First-principles data

Au₂GeSe₃ (space group Cm, #8) by vdW-DF3-opt2 → cell volume per atom 24.7 Å^3/atom
WAu5Pd2 (space group Fmmm) by MACE-MPA-0 (machine-learned potential) → cell volume per atom 17.2 Å^3/atom
NbWCo₄ (space group F-43m, #216) by DFT (PBEsol) → cell volume per atom 11.9 Å^3/atom
Ta₂Mo₂S₇Te (space group P3m1, #156) by rev-vdW-DF2 → cell volume per atom 19.5 Å^3/atom
Sn3PbSe2Te2 (space group Fmm2) by HISS → cell volume per atom 31.1 Å^3/atom
NbAg3 (space group P4/nmm), -1% uniaxial strain along [001] by DFT (PBEsol) → cell volume per atom 16.7 Å^3/atom
LaB₆ (space group Pm-3m, #221) by PET-MAD-S 1.6 (machine-learned potential) → cell volume per atom 10.4 Å^3/atom; vs observed: volume = 10.26 Å³/atom (diffraction)
MgInSnSb (space group P4mm, #99), -1.5% axial strain in the [001] direction by DFT (PBEsol) → cell volume per atom 24.6 Å^3/atom
C₂As₂F₁₂N₂Te₄ (space group P2₁/c, #14) by r²SCAN+D4 → cell volume per atom 18.5 Å^3/atom
MnCoTiSi₂ (space group I-4m2, #119) by SOGGA → cell volume per atom 12.8 Å^3/atom
MoW₂Al₆ (space group C222, #21) by OFR2 → cell volume per atom 15.1 Å^3/atom
Ti₈Co₃Cu₅ (space group P4mm, #99) by DFT (PBEsol) → cell volume per atom 13.4 Å^3/atom
FeCoGa (space group P6₃/mmc, #194) by r2SCAN meta-GGA → cell volume per atom 12.1 Å^3/atom
Mg₂AlBiO₆ (space group R3, #146), (0001) biaxial strain, ε = +1.6% by MACE-MPA-0 (machine-learned potential) → cell volume per atom 11.3 Å^3/atom
TiTaRh₅Pt (space group Pmm2, #25) by MS-B86bl → cell volume per atom 14.3 Å^3/atom
ordered BCl₁.₅I₁.₅ (space group P-6, #174), at 1 gigapascals by r²SCAN+D3(BJ) → cell volume per atom 31.1 Å^3/atom